Task: estimate the r2SCAN meta-GGA result for MgCu3 (I4/mmm).
Answer: ab-plane electron-phonon resistivity at 300 K 3.488 μΩ-cm, phonon-induced electrical resistivity in the c direction at 300 K 3.387 μΩ-cm, λe-ph 0.209 and electronic MFP λe (T = 300 K) 22.46 nm

Q: What does r2SCAN meta-GGA give for MgGa4 (I4/m)?
A: The volume is 18.0 Å³/atom.

Task: estimate the DFT (PBEsol) result for Ba2CdH6 (P-3m1).
Answer: direction-averaged hole mass mh (harmonic mean) 0.530 mₑ, G_Hill 31.73 GPa, E_Hill 76.94 GPa, elastic stiffness constant C11 89.72 GPa and elastic stiffness constant C12 23.28 GPa

Task: estimate the DFT-LDA result for Cu3Au2Sn (C2/m) (remark: doubtful: it relaxed to a cell whose proportions differ from the given one's by over 8%).
Answer: DOS within ~0.2 eV of EF 0.276 states/eV per atom

When TlNO3 (Pnma) is measured, the volume is 15.61 Å³/atom (300 K, diffraction).
Task: estimate the HSE12s result for TlNO3 (R3m).
Answer: volume 18.2 Å³/atom

Q: What does r2SCAN meta-GGA give for Eu2O2S (P-3m1)?
A: The DOS within ~0.4 eV of EF is 0.703 states/eV per atom, the spin polarization near the Fermi level is 98.24 % and the largest on-site spin moment is 6.101 μ_B.

Q: What does vdW-DF-cx give for TiRhPt (P6_3/mmc)?
A: The formation energy is -0.81 eV atom⁻¹.

When unstrained PbTe (Fm-3m) is measured, the electronic permittivity is 32.8 and the refractive index is 5.66 (at 10000 nm, 300 K).
Q: What does DFT (PBEsol) give for rock-salt PbTe (Fm-3m) (+3.6% uniaxial strain along [111], other dimensions held) (remark: doubtful)?
A: The average high-frequency dielectric constant is 28.61 and the polarization-averaged long-wavelength refractive index is 5.349.

Task: estimate the HISS result for Nb2RuAl3 (R-3m).
Answer: volume 15.2 Å³/atom

Task: estimate the r2SCAN meta-GGA result for MgLa2O4 (Imma).
Answer: volume 15.9 Å³/atom

Task: estimate the r2SCAN meta-GGA result for ordered BaGaAlSe1.5S2.5 (P1).
Answer: me* 0.38 mₑ

Task: estimate the rVV10 result for Ba2BiSbO6 (C2/m) (+3% uniaxial deformation along [100]).
Answer: ΔE vs. the undeformed cell 6.694 meV per atom and uniaxial stress (+ tensile, − compressive) 4.435 GPa

Q: What does DFT (PBEsol) give for ordered MgTe0.25Se0.75 (P6_3mc)?
A: The εs is 7.6.

Q: What does HSE06 hybrid DFT give for Ta8Zr3Nb (C2/m)?
A: The DOS within ~0.4 eV of EF is 1.069 states/eV per atom and the excess enthalpy over a mechanical mixture of I4/mmm Ta2Nb and I4/mmm Ta2Zr is 26.08 meV per atom.

Task: estimate the HSE06 hybrid DFT result for Ge2BiSbSe5 (Cm) (-0.5% uniaxial deformation along [100]).
Answer: calculated lowest direct band-gap energy E_dir 0.549 eV, ΔE vs. the undeformed cell 0.127 meV per atom and uniaxial stress (+ tensile, − compressive) -0.266 GPa

Task: estimate the DFT (PBEsol) result for LaScSi (I4/mmm).
Answer: volume 24.3 Å³/atom